Simulation summary

At the rSCAN level, LuBi$_2$FeO$_6$ [R3, rhombohedral] shows a largest single-site spin moment (m$_{max}$) of 4.094 μB. According to PBE, Cr$_2$F$_5$ [C2/c, monoclinic] (ferromagnetic (001) planes stacked antiferromagnetically) has a largest single-site spin moment (m$_{max}$) of 3.409 μB and an energy relative to the FM-initialized state of 11.61 meV per Cr atom. Measurements on Cr2F5 (C2/c) find an ordered moment of 3.59 μB (for Cr, 2 K, neutron powder diffraction). According to PBE+U, Li$_6$TiV$_2$F$_{18}$ [C2, monoclinic] has a largest single-site spin moment (m$_{max}$) of 0.980 μB. According to r2SCAN, Ni2In2O5 [Cmc21] has a largest single-site spin moment (m$_{max}$) of 1.630 μB. At the r2SCAN level, TiBiSc2O6 [R32, no. 155] (pressurized to 6 GPa) shows a largest single-site spin moment (m$_{max}$) of 0.474 μB. According to r2SCAN, Ag3V2CrO6 [C2/m] has a largest single-site spin moment (m$_{max}$) of 2.870 μB. At the PBE level, Fe$_2$Co$_4$InAl [R-3m, rhombohedral] (+3.6% equibiaxial strain in (0001)) shows a largest single-site spin moment (m$_{max}$) of 2.801 μB, an E(ε) − E(0) of 33.26 meV atom⁻¹ and a mean biaxial stress (tension positive) of 11.20 GPa. At the HSE03 level, VNbO$_4$ [Cmmm, orthorhombic] (ferromagnetic (001) planes stacked antiferromagnetically) shows a largest single-site spin moment (m$_{max}$) of 1.456 μB. According to PBE+U, NaV$_8$O$_{13}$ [P1, triclinic] has a largest single-site spin moment (m$_{max}$) of 1.870 μB. According to HSEsol, La$_2$ScFeO$_6$ [Pm, monoclinic] has a largest single-site spin moment (m$_{max}$) of 4.140 μB. According to PBEsol, Bi$_2$RuAlO$_6$ [C2/m, monoclinic] (remark: doubtful) has a largest single-site spin moment (m$_{max}$) of 0.544 μB. At the LDA level, CdI2-type CoBr$_2$ shows a largest single-site spin moment (m$_{max}$) of 2.334 μB. As measured, it has an ordered moment of 2.8 μB (hexagonal, for Co, neutron diffraction). According to r2SCAN, AgFeSi$_2$O$_6$ [C2/c, monoclinic] has a largest single-site spin moment (m$_{max}$) of 4.180 μB. According to r2SCAN, Sr4CoTaO8 [Cmmm] has a largest single-site spin moment (m$_{max}$) of 0.000 μB. According to HSE03, VAsBr [Cmmm, orthorhombic] has a largest single-site spin moment (m$_{max}$) of 2.170 μB. According to PBE, Na2CoPbO4 [C2/m] has a largest single-site spin moment (m$_{max}$) of 2.608 μB. At the HSE06 level, CrVO$_4$ [Cmmm, orthorhombic] (relaxed from P2/m) shows a largest single-site spin moment (m$_{max}$) of 2.750 μB. Experimentally, CrVO4 (Cmcm) has an ordered moment of 2.1 μB (for Cr, 4.2 K). At the PBEsol+U level, CoZnTe2 [P-4m2] (+3% biaxial strain in the (001) plane, other dimensions held) shows a largest single-site spin moment (m$_{max}$) of 2.368 μB. At the PBE level, V7Ni6C8 [P6/m] shows a largest single-site spin moment (m$_{max}$) of 1.910 μB. At the r2SCAN level, Na$_4$NiO$_3$ [Cc, monoclinic] shows a largest single-site spin moment (m$_{max}$) of 1.500 μB. At the mBJ level, Mn$_2$ZrTiO$_6$ [R3, rhombohedral] (+3.6% (0001) biaxial strain, out-of-plane dimension fixed) (remark: not the ground state) shows a largest single-site spin moment (m$_{max}$) of 4.613 μB. At the PBE level, Be$_9$Hf$_6$Ni$_8$Ga$_6$ [Fm-3m, cubic] shows a largest single-site spin moment (m$_{max}$) of 0.000 μB. According to RPBE+U, LiNbO3-type MnSnO$_3$ has a largest single-site spin moment (m$_{max}$) of 4.595 μB. According to PBE+U, GdTc$_4$Al$_8$ [I4/mmm, tetragonal] has a largest single-site spin moment (m$_{max}$) of 6.920 μB.